Calculated properties

Crystal & Symmetry & System & measured & Theory & Remark & Bulk modulus [GPa] \\
\hline
rock salt lanthanum monosulphide & - & structure from r2SCAN with the rVV10 vdW correction & bulk modulus = 89 GPa (powder, synchrotron X-ray diffraction in a diamond anvil cell) & RPA & - & 94 \\
niobium tin carbide MAX phase & - & - & bulk modulus = 180 GPa (211 MAX phase, hexagonal, powder, 300 K, high-pressure synchrotron XRD in DAC) & revPBE & - & 155 \\
trigonal CoBr2 (cobaltous bromide) & P-3m1 & - & bulk modulus = 24.9 GPa & r2SCAN+U+rVV10 & - & 26 \\
rutile zinc(II) fluoride & P4_2/mnm & based on the r2SCAN crystal structure & bulk modulus = 109.57 GPa (rutile, 298 K, isothermal, Hill average of single-crystal constants, ultrasonic pulse) & AFQMC, under hydrostatic pressure & in a supercell of 12 atoms, carried to the infinite crystal by the RPA & 116 \\
211 MAX phase vanadium aluminium carbide & - & - & bulk modulus = 152 GPa (polycrystal, ultrasonic speeds of sound) & BLYP & - & 154 \\
Au & Fm-3m & - & bulk modulus = 180 GPa (fcc) & revTPSS & - & 177 \\
alpha-elemental tin & - & - & bulk modulus = 43 GPa (diamond cubic (alpha)) & DFT-HSE06 & - & 44 \\
rock salt caesium hydride & Fm-3m & - & bulk modulus = 8 GPa (powder, high-pressure X-ray diffraction) & BLYP & - & 8 \\
cubic yttrium sesquioxide & - & - & bulk modulus = 147 GPa (C-type cubic bixbyite, powder, high-pressure XRD) & vdW-DF-cx & - & 148 \\
α-SnSe & Pnma & - & bulk modulus = 31.1 GPa (alpha-SnSe, GeS type, orthorhombic Pnma, synchrotron powder XRD in DAC) & SCAN & - & 28 \\
eta-carbide-type Ti4Ni2O & - & - & - & vdW-DF2 & - & 152 \\
hexagonal close-packed zinc metal & - & - & bulk modulus = 72 GPa (hcp) & HSEsol & - & 77 \\
hexagonal Ti5Si3 (pentatitanium trisilicide) & P6_3/mcm & - & bulk modulus = 140 GPa (single crystal, Hill average of elastic constants measured by resonance) & HSE06+D3 & - & 175 \\
rutile NiF2 & P42/mnm & - & bulk modulus = 120.7 GPa (adiabatic) & BEEF-vdW & - & 99 \\
rock salt rubidium fluoride & Fm-3m & - & bulk modulus = 26.2 GPa (NaCl structure, 298 K, adiabatic) & RPBE & - & 19 \\
B3 aluminum monophosphide & - & - & bulk modulus = 95 GPa & DFT-PBEsol & - & 87 \\